| compound | space group | case | method | remark | result | expt. |
|---|---|---|---|---|---|---|
| Ti2TaMo2 | R-3m | - | EAM (force field) | - | bulk modulus 166 GPa | - |
| Al3GaN2As2 | Cmm2 | - | PET-OMat-S (machine-learned potential) | - | lowest optical phonon at the zone centre (negative if imaginary) 98.10 cm⁻¹ | - |
| Mg2ZnCdSe4 | Cm | - | HSE | - | electron effective mass 0.17 m_e | - |
| In2CdF4 | I4/mmm | - | LDA | doubtful | static dielectric constant 20 | - |
| Ga2Al2AsSb3 | P3m1 | - | GGA-PBEsol | - | lowest optical phonon at the zone centre (negative if imaginary) 38.10 cm⁻¹ | - |
| Fe5NiGa2 | I4/mmm | - | GGA-PBEsol | - | density of states within about 0.2 eV of the Fermi level 0.735 states/eV per atom; spin polarisation near the Fermi level -39.26 %; largest spin moment on one atom 2.382 μB | - |
| MgRuO4 | Pnc2 | -0.8% biaxial strain in the (001) plane | LDA | - | density of states within about 0.4 eV of the Fermi level 0.591 states/eV per atom; energy relative to the unstrained cell 1.226 meV/atom; mean in-plane stress, positive in tension -2.009 GPa | - |
| CaTiNi2 | P4/mmm | - | LDA | - | formation energy -0.3 eV/atom | - |
| Lu2N | P-3m1 | on the lattice of Y2N | r2SCAN+rVV10 | - | density of states within about 0.2 eV of the Fermi level 0.908 states/eV per atom; mean Fermi velocity 2.943 10⁵ m/s | - |
| cubic perovskite BaZrO3 | - | +2% uniaxial strain along [001] | rSCAN | - | calculated smallest direct gap 3.920 eV | unstrained BaZrO3 (cubic perovskite, Pm-3m): smallest direct gap = 4.89 eV (UV-visible transmittance) |
| In2GaAs2Sb | P3m1 | +1.6% uniaxial strain along [0001], other dimensions held | optB86b-vdW | - | density of states within about 0.2 eV of the Fermi level 0.080 states/eV per atom | - |
| HfAuCuZn | F-43m | - | WC | without LO-TO splitting | highest zone-center phonon 169 cm-1 | - |
| MgSbO3 | R-3 | - | SevenNet-0 (machine-learned potential) | - | formation energy -1.9 eV/atom | - |
| L12 Mn3Ge | Pm-3m | +2% biaxial strain in the (001) plane | mBEEF | doubtful: the cell isn't fully relaxed | volume 12 Å³/atom | - |
| ZnGa2Te2Se2 | C2 | - | MACE-MPA-0 (machine-learned potential) | - | volume 29 Å³/atom | - |
| TiGeO4 | I-4m2 | - | PBEsol+SOC | doubtful | electron effective mass 1.04 m_e | - |
| Cd3HgSTe3 | Pm | - | GGA-PBEsol | - | bulk modulus 44 GPa | - |
| VSn3 | I4/mmm | - | r2SCAN+D3(BJ)-ATM | - | formation energy 0.3 eV/atom | - |
| LaPd2Al3 | P6/mmm | - | r²SCAN | - | density of states within about 0.2 eV of the Fermi level 0.442 states/eV per atom; shear modulus (Hill average) 58.17 GPa; Young's modulus (Hill average) 149.0 GPa; elastic constant C11 180.8 GPa; elastic constant C12 66.57 GPa; elastic constant C13 80.19 GPa | - |
| IrRu | Pm-3m | - | LDA | doubtful; without LO-TO splitting | highest zone-center phonon 183 cm-1 | - |
| BaSr2Al4O9 | R-3m | - | r²SCAN | - | electron effective mass 0.59 m_e | - |
| HgCu | P-6m2 | - | PET-OMAD-S (machine-learned potential) | - | volume 16 Å³/atom | - |
| wurtzite ZnSe | P63mc | - | SOGGA11 | - | volume 24 Å³/atom | volume = 22.39 Å³/atom (diffraction) |
| AlTlBi2 | I-42d | - | LDA | - | density of states within about 0.2 eV of the Fermi level 0.077 states/eV per atom | - |
| YMnSi | P4/nmm | - | r2SCAN+SOC | - | magnetic moment 0.7 μB/atom | - |
| YTe | P4/nmm | on the lattice of ScTe | r²SCAN | - | calculated band gap 0.0 eV | unstrained YTe (Fm-3m): band gap = 0 eV (a metal, no gap) |
| AgAuSrSnCl6 | R3 | - | GGA-PBEsol | - | electron effective mass 0.72 m_e | - |
| Ba2HgCu | R3m | - | AM05 | - | volume 36 Å³/atom | - |
| Y2ZrP3 | I4/mmm | +1% biaxial strain in the (001) plane | r2SCAN+SOC | - | calculated band gap 0.0 eV | - |
| SrCaO4 | C2 | - | r²SCAN | - | formation energy -2.2 eV/atom | - |
| CuAu-I-type PtMn | - | +1.6% uniaxial strain along [001] | HSE | - | energy relative to the unstrained cell 1.458 meV/atom; uniaxial stress, positive in tension 2.076 GPa | - |
| Sc4PdNi2Cu | R-3m | - | optB86b-vdW | - | density of states within about 0.2 eV of the Fermi level 0.678 states/eV per atom | - |